ScGaAlN₃ (P3m1, trigonal) | PBEsol | volume per atom 9.7 Å3/atom
Sr₂RuSnO₆ (P4/mmm, tetragonal) | r²SCAN+rVV10 (remark: doubtful: it includes the strain energy of another functional's geometry) | formation enthalpy -2.31 eV/atom
Hf₂CTe₂ (I4/mmm, tetragonal) | PET-OMat-S (machine-learned potential) (remark: doubtful: it includes the strain energy of another functional's geometry) | formation enthalpy -0.56 eV/atom
HfSiC2 (P-4m2) | PBEsol | modulus of rigidity (Hill average) 37.87 GPa | Young's modulus (Voigt–Reuss–Hill average) 106.0 GPa | C11 324.4 GPa | C12 64.75 GPa | C13 131.5 GPa | C33 283.5 GPa
Pd₆Ge₂Si (P6̄2m, hexagonal), ordered, space group P6̄2m, 42% unlike pairs | SevenNet-l3i5 (machine-learned potential) | formation enthalpy -0.58 eV/atom
CuPt-ordered GaAlAs₂ (R3m, rhombohedral) | PBEsol | volume per atom 23.0 Å3/atom
Li2SiO3 (Cmc21) | PET-MAD-S 1.6+D3(BJ) (machine-learned potential) | volume per atom 9.5 Å3/atom [experiment: volume 9.84 Å³/atom (diffraction)]
ThInTe (P4/nmm, tetragonal), in the unit cell of ThBiTe | PBEsol | compression modulus 55 GPa
FeBi₂SnO₆ (Cm, monoclinic) | PBE (remark: not the ground state) | volume per atom 15.0 Å3/atom
K₂CdF₂Br₂ (P4/mmm, tetragonal) | LDA | volume per atom 24.2 Å3/atom
TaNbSe₂S₂I₄, nanosheet | HSE06@PBE | calculated direct gap Eg,dir 2.255 eV
Na₃V₆N₁₁ (P4bm, tetragonal), P = 4 GPa | PBEsol | volume per atom 12.8 Å3/atom
Ti3NbB4 (Pm) | r²SCAN (remark: doubtful: it includes the strain energy of another functional's geometry) | formation enthalpy -0.87 eV/atom
LiPt (P-6m2) | PBEsol | in-plane ρ0 × λ (⊥ c) 7.227 10⁻¹⁶ Ω m² | c-axis resistivity–mean free path product 30.50 10⁻¹⁶ Ω m²
Y₆InGaN₈ (C2/m, monoclinic) | LDA (remark: doubtful) | CBM effective mass 0.33 m_e
Ge4S2SeTe (Pm) | LDA | directionally averaged hole effective mass (harmonic mean) 0.337 m_e
baddeleyite-type HfO₂, ε_biax = +3% in the (001) plane | PBEsol | a 5.230 Å | cell parameter along the b axis 5.311 Å | lattice constant c 5.135 Å | density 9.976 g/cm^3 | ⟨dNN⟩ 2.104 Å | shortest bond length from Hf to its first coordination sphere 2.075 Å [experiment: HfO2 (P21/c): a = 5.117, b = 5.175, c = 5.291 Å (on the paper's own axes); unstrained HfO2 (monoclinic, P21/c): density 10.05 g/cm³]
LaCu₂AlO₄ (C2/m, monoclinic), P = 2.5 GPa | PBEsol | a 11.30 Å | cell parameter along the b axis 3.240 Å | lattice constant c 5.907 Å | density 5.537 g/cm^3 | ⟨dNN⟩ 1.884 Å | shortest bond length from Al to its first coordination sphere 1.857 Å
Mg₂FeO₆, nanosheet | vdW-DF-cx | calculated electronic band gap 0.00 eV
hexagonal diamond Si (P6₃/mmc, hexagonal), +1.6% strain applied along the [0001] axis | LDA (remark: without LO-TO splitting) | maximum zone-center phonon frequency (no LO-TO splitting) 505 1/cm [experiment: unstrained Si (4-layer polytype, P63/mmc): highest zone-centre phonon 516 cm⁻¹ (powder, Raman at room temperature)]
rutile GeO2 (P42/mnm) | PBE | C33 495.7 GPa | C44 130.1 GPa | ν_VRH 0.248 | longitudinal wave speed cL in a polycrystal 7.838 km s⁻¹ | transverse acoustic velocity vT in polycrystalline form 4.536 km s⁻¹ | Debye temperature (elastic) 701.6 K [experiment: C33 599.4 GPa (single crystal, ultrasonics), C44 161.5 GPa (single crystal, ultrasonics), Poisson's ratio 0.26 (tetragonal), longitudinal speed of sound 8.56 km/s (rutile, 293 K, Hill average of single-crystal elastic constants, ultrasonic pulse), transverse speed of sound 4.9 km/s (rutile, 298 K), Debye temperature 870 K (tetragonal)]
InAgO (P4/mmm) | MACE-MPA-0 (machine-learned potential) | formation enthalpy -0.31 eV/atom
MnP-type IrSi | PBEsol | density of states within about 0.2 eV of the Fermi energy 0.389 states/eV per atom
BaTiO₃ (Amm2, orthorhombic), +1% strain applied along the [010] axis | PBE | static dielectric constant 118.9 [experiment: unstrained BaTiO3 (orthorhombic perovskite, Amm2): static permittivity 800 (213 to 268 K, approximate, below 100 MHz)]
Ti₃Zn (Pm3̄m, cubic), in the unit cell of Ti₃Au | PBEsol | ⟨dNN⟩ 2.842 Å | Zn-site bond length averaged over the 12 nearest neighbours 2.842 Å
HfVC (Pnma, orthorhombic) | MACE-MPA-0 (machine-learned potential) | minimum optical phonon frequency ω_min at the Γ point (imaginary modes negative) 56.62 1/cm
Cs₃YbF₆ (Fm3̄m, cubic) | PBE (remark: doubtful) | formation enthalpy -3.07 eV/atom
CuSe (P4/nmm, tetragonal), +1.6% strain applied along the [110] axis | LDA | density of states within about 0.2 eV of the Fermi energy 0.679 states/eV per atom | ⟨vF⟩ 4.683 10⁵ m/s
Y₂LuScO₆ (P6̄m2, hexagonal) | LDA | CBM effective mass 0.90 m_e
In₅AlN₆ (Cm, monoclinic) | PET-MAD-S 1.6 (machine-learned potential) | volume per atom 14.6 Å3/atom
Cd2Au2O5 (P-3m1) | LDA | density of states within about 0.2 eV of the Fermi energy 0.573 states/eV per atom
CsTlTiF₆ (P3m1, trigonal), -3% strain applied along the [112̄0] axis | LDA (remark: doubtful) | CBM effective mass 6.51 m_e